Simulation summary

1. SrCaF4 (R-3m): r2SCAN meta-GGA calculated band gap 7.62 eV
2. cubic Rb2GeF6 (Fm-3m): r2SCAN meta-GGA calculated band gap 7.35 eV
3. CoFeF6 (P21/c): GGA-PBE calculated band gap 0.28 eV
4. AlMoF6 (Fm-3m): r2SCAN meta-GGA calculated band gap 3.02 eV
5. Tl2Sn3Te10 (I422): r2SCAN meta-GGA calculated band gap 0.27 eV
6. K3WOHS4 (Pmn21): HSE06 hybrid DFT calculated band gap 3.27 eV
7. AlCrO3 (R32): HSE06 hybrid DFT calculated band gap 4.90 eV
8. Gd2Ru6BC (Fm-3m): r2SCAN meta-GGA calculated band gap 0.00 eV
9. akimotoite (MgSiO3): r²SCAN0 calculated band gap 9.76 eV [experimental value: MgSiO3 (enstatite, Pbca): band gap = 8.8 eV (300 K, normal-incidence specular reflectance)]
10. LuGaO3 (P63/mmc): DD-RSH-CAM with spin-orbit coupling calculated band gap 5.62 eV
11. ThO(CN2) (C2/m): r2SCAN meta-GGA calculated band gap 3.37 eV
12. Ba3AsI3 (Pmmm): HSE06 hybrid DFT calculated band gap 1.80 eV
13. Li2ScGaO4 (I-4m2): r2SCAN meta-GGA calculated band gap 4.51 eV
14. Sb2O2S (Cc): r²SCAN+rVV10 calculated band gap 2.56 eV
15. MnFe2O4 (Cmcm): HSE06 hybrid DFT calculated band gap 2.03 eV [experimental value: MnFe2O4 (Fd-3m): optical gap = 1.5 eV (nanostructure, 6 nm, diffuse reflectance)]
16. Hg2NI (P63/mmc): HSE06 hybrid DFT calculated band gap 1.58 eV